Calculations on beta-GaNi (-2% (110) biaxial strain) with GGA-PBEsol (remark: without LO-TO splitting) yield a highest-frequency Γ mode without LO–TO splitting of 251 1/cm. Calculations on B2 RuAl in Pm-3m (-1.2% biaxial strain in the (001) plane) with r²SCAN yield a mean atomic volume of 13.2 A^3/atom. Measurements on unstrained RuAl (Pm-3m) find a volume of 13.39 Å³/atom (diffraction). Calculations on rhombohedral AlGaNP in R3m with PET-OMat-S (machine-learned potential) yield a C44 of 53.68 GPa, a Voigt-Reuss-Hill Poisson ratio ν_VRH of 0.268, an empirical Vickers hardness estimate of 8.105 GPa, a longitudinal sound velocity vl (polycrystalline) of 6.773 km s⁻¹, a transverse sound velocity vt of the polycrystalline aggregate of 3.813 km s⁻¹ and an elastic-constant Debye temperature TD of 501.9 K. With MACE-MPA-0 (machine-learned potential), we obtain for cubic ZrSe2 in Fm-3m a mean atomic volume of 23.8 A^3/atom. Calculations on orthorhombic CrCoMgO4 in Pnma with PBE+U yield an a-axis lattice constant of 8.716 Å, a cell parameter along the b axis of 2.878 Å and a c-axis length of 10.35 Å. Calculations on cubic PrN in Fm-3m (+1% biaxial strain in (001), no Poisson relaxation) with SevenNet-0 (machine-learned potential) yield a total energy per atom referenced to zero strain of 3.295 meV atom⁻¹ and an average of the two in-plane principal stresses (tension taken as positive) of 2.907 GPa. With GGA-PBEsol, we obtain for trigonal In6PAs3Sb2 in P3m1 (remark: doubtful: it includes the strain energy of another functional's geometry) a heat of formation of -0.04 eV atom⁻¹. With r²SCAN+D3(BJ), we obtain for CuAu-ordered Ga2SbAs in P-4m2 a calculated band gap Eg of 0.39 eV. In experiments on GaAs0.5Sb0.5 (alloy, F-43m), the band gap is 0.81 eV.